First-principles data

At the HSE level, tetragonal perovskite BaTiO3 shows a calculated widest DOS gap near the Fermi level E_F of 3.321 eV and a calculated E_gap (HOMO-LUMO) of 3.321 eV. Experimentally, it has a band gap of 3.1 eV (powder, diffuse reflectance).
At the HSE level, WMo2Se2Te4 (P-6m2) shows a calculated widest DOS gap near the Fermi level E_F of 0.833 eV and a calculated E_gap (HOMO-LUMO) of 0.833 eV.
According to WC, Sr4PSbI2 (P2/m) has a calculated widest DOS gap near the Fermi level E_F of 1.089 eV and a calculated E_gap (HOMO-LUMO) of 1.089 eV.
At the GGA-PBEsol level, an O substitutional on F in sellaite (MgF2) (x_O = 6.25%) (remark: doubtful) shows a calculated widest DOS gap near the Fermi level E_F of 4.813 eV. Experiment gives undoped MgF2 (P42/mnm) a band gap of 12.2 eV.
At the HISS level, Si13C (Imm2) shows a calculated widest DOS gap near the Fermi level E_F of 0.735 eV and a calculated E_gap (HOMO-LUMO) of 0.735 eV.
At the r²SCAN+D3(BJ) level, a neutral I monovacancy (site 3 of 3) in Y2I3 (C2/m) (periodic cell with 30 atoms) shows a calculated widest DOS gap near the Fermi level E_F of 0.650 eV and a calculated E_gap (HOMO-LUMO) of 0.650 eV.
At the HISS level, a neutral Pb-on-Sn antisite in Pb3Sn2SSe4 (I4/mmm) (periodic cell with 30 atoms) (remark: doubtful: the cells may differ in a second way, such as a distortion that only some of them made, so their differences needn't come from the stated change) shows a calculated widest DOS gap near the Fermi level E_F of 0.393 eV and a calculated E_gap (HOMO-LUMO) of 0.393 eV.
According to HSE, a neutral O vacancy in Ba2RuAlO6 (Fm-3m) (30-atom cell) (remark: not the ground state) has a calculated widest DOS gap near the Fermi level E_F of 0.603 eV, a calculated E_gap (HOMO-LUMO) of 0.000 eV, a net spin magnetization integrated over the cell of 5 Bohr magnetons and a maximum local spin moment of 1.765 Bohr magnetons.
According to HSE, a Cr substitutional on Si in Bi4Si3O12 (I-43d) (site fraction 1/6) has a calculated widest DOS gap near the Fermi level E_F of 3.662 eV, a calculated E_gap (HOMO-LUMO) of 3.662 eV, a net spin magnetization integrated over the cell of 2 Bohr magnetons and a maximum local spin moment of 1.851 Bohr magnetons. When undoped Bi4Si3O12 (I-43d) is measured, the optical gap is 4.35 eV (single crystal, transmission cut-off wavelength).
At the DSH level, a Pb substitutional on Ga in hexagonal YGaO3 (P6_3cm) (site fraction 1/6) shows a calculated widest DOS gap near the Fermi level E_F of 2.105 eV and a calculated E_gap (HOMO-LUMO) of 0.000 eV.
According to HSE, K2ZnF4 (I4/mmm) has a calculated widest DOS gap near the Fermi level E_F of 6.796 eV and a calculated E_gap (HOMO-LUMO) of 6.796 eV.
At the HSE level, a Zr substitutional on La in LiLa2O3H (Immm) (x_Zr = 25%) shows a calculated widest DOS gap near the Fermi level E_F of 3.069 eV and a calculated E_gap (HOMO-LUMO) of 0.000 eV.
At the PBE0 level, a Cl substitutional on S (site 1 of 2) in ZrS2 (P6_3mc) (site fraction 1/16) (remark: doubtful: the k-mesh, or the interpolation on it, may be too coarse) shows a calculated widest DOS gap near the Fermi level E_F of 1.686 eV, a net spin magnetization integrated over the cell of 0.500 Bohr magnetons and a maximum local spin moment of 0.080 Bohr magnetons. In experiments on undoped ZrS2 (C6, P-3m1), the band gap is 1.68 eV (indirect).
According to LDA, Mg2Cd4Se5Te (P1) has a calculated widest DOS gap near the Fermi level E_F of 0.760 eV and a calculated E_gap (HOMO-LUMO) of 0.760 eV.
According to r²SCAN+D3(BJ), a K substitutional on Ba in Ba2OsHO6 (Cm) (site fraction 1/10) (remark: not the ground state) has a calculated widest DOS gap near the Fermi level E_F of 1.195 eV and a calculated E_gap (HOMO-LUMO) of 0.000 eV.
According to r²SCAN, a Mg substitutional on Mo in scheelite-type SrMoO4 (I4_1/a) (site fraction 1/4) has a calculated widest DOS gap near the Fermi level E_F of 1.904 eV and a calculated E_gap (HOMO-LUMO) of 1.418 eV.
At the r²SCANh level, Ge6SSeTe4 (P3m1) shows a calculated widest DOS gap near the Fermi level E_F of 0.763 eV and a calculated E_gap (HOMO-LUMO) of 0.763 eV.
According to optB86b-vdW+U, a Se substitutional on Ge in orthorhombic CuGeO3 (Pmma) (x_Se = 25%) (remark: not the ground state) has a calculated widest DOS gap near the Fermi level E_F of 1.575 eV and a calculated E_gap (HOMO-LUMO) of 1.575 eV. In experiments on undoped CuGeO3 (orthorhombic chain germanate, Pmma), the band gap is 3.5 eV (optical absorption).
At the DD-RSH-CAM level, a Cl substitutional on O (site 1 of 3) in Sr2MgMoO6 (P-1) (site fraction 1/24) shows a calculated widest DOS gap near the Fermi level E_F of 2.574 eV, a calculated E_gap (HOMO-LUMO) of 1.612 eV and a maximum local spin moment of 0.589 Bohr magnetons. As measured, undoped Sr2MgMoO6 (P-1) has an optical gap of 2.7 eV (at room temperature, from the onset of optical absorption).
According to CAM-B3LYP, ordered HfS0.75Se1.25 (Pm) has a calculated widest DOS gap near the Fermi level E_F of 4.006 eV and a calculated E_gap (HOMO-LUMO) of 4.006 eV.
At the WC level, a neutral Ge-on-Si antisite in Ge3Si2C3 (Fmm2) (64-atom cell) shows a calculated widest DOS gap near the Fermi level E_F of 0.201 eV and a calculated E_gap (HOMO-LUMO) of 0.201 eV.
According to r²SCAN-L, a Br substitutional on Se (5-fold site) in BaBiSe3 (P-1) (site fraction 1/18) has a calculated widest DOS gap near the Fermi level E_F of 0.779 eV and a calculated E_gap (HOMO-LUMO) of 0.000 eV. Measurements on undoped BaBiSe3 (orthorhombic BaBiSe3 type, P212121) find a band gap of 0.9 eV (powder, 300 K, diffuse reflectance).
According to LDA, a Te substitutional on Sb in MgTiNi2Sb2 (I-42d) (x_Te = 25%) has a calculated widest DOS gap near the Fermi level E_F of 0.443 eV and a calculated E_gap (HOMO-LUMO) of 0.000 eV. In the lab, undoped MgTiNi2Sb2 (alloy, F-43m) shows a band gap of 0.22 eV (thermal activation of electrical conductivity).
At the B1WC level, a Cr substitutional on Zr in cubic BaZrO3 (x_Cr = 12.5%) shows a calculated widest DOS gap near the Fermi level E_F of 2.487 eV, a calculated E_gap (HOMO-LUMO) of 0.000 eV, a net spin magnetization integrated over the cell of 2 Bohr magnetons and a maximum local spin moment of 2.129 Bohr magnetons. In the lab, undoped BaZrO3 (Pm-3m) shows a band gap of 5.02 eV (powder, diffuse reflectance).
According to GGA-PBEsol, Ag3AsS4 (Pmn2_1) (remark: doubtful) has a calculated widest DOS gap near the Fermi level E_F of 0.832 eV.
At the GW (G0W0@r²SCAN) level, MgSeO3 (Pnma) shows a calculated widest DOS gap near the Fermi level E_F of 6.303 eV and a calculated E_gap (HOMO-LUMO) of 6.303 eV.
At the HSE level, a Lu substitutional on Ta in wolframite-type ScTaO4 (P2/c) (site fraction 1/4) shows a calculated widest DOS gap near the Fermi level E_F of 3.656 eV, a calculated E_gap (HOMO-LUMO) of 1.405 eV, a net spin magnetization integrated over the cell of 2 Bohr magnetons and a maximum local spin moment of 0.755 Bohr magnetons.
At the HSE level, ordered Sc0.8Ga0.2N (I4/mmm) shows a calculated widest DOS gap near the Fermi level E_F of 1.168 eV and a calculated E_gap (HOMO-LUMO) of 1.168 eV.
At the HSE level, a Tl substitutional on Cd in wurtz-stannite Cu2CdSiSe4 (site fraction 1/4) shows a calculated widest DOS gap near the Fermi level E_F of 1.090 eV and a calculated E_gap (HOMO-LUMO) of 0.000 eV.
According to r²SCAN+rVV10, Sr3ScCrO6 (R-3c) (remark: not the ground state) has a calculated widest DOS gap near the Fermi level E_F of 2.296 eV and a calculated E_gap (HOMO-LUMO) of 2.296 eV.
According to HSE, a Si substitutional on Sn in 2H-SnS2 (P-3m1) (x_Si = 16.7%) has a calculated widest DOS gap near the Fermi level E_F of 2.152 eV and a calculated E_gap (HOMO-LUMO) of 2.152 eV. When undoped SnS2 (berndtite, P-3m1) is measured, the band gap is 2.1 eV.
According to N12-SX, Si8C7Ge (F-43m) has a calculated widest DOS gap near the Fermi level E_F of 0.293 eV and a calculated E_gap (HOMO-LUMO) of 0.293 eV.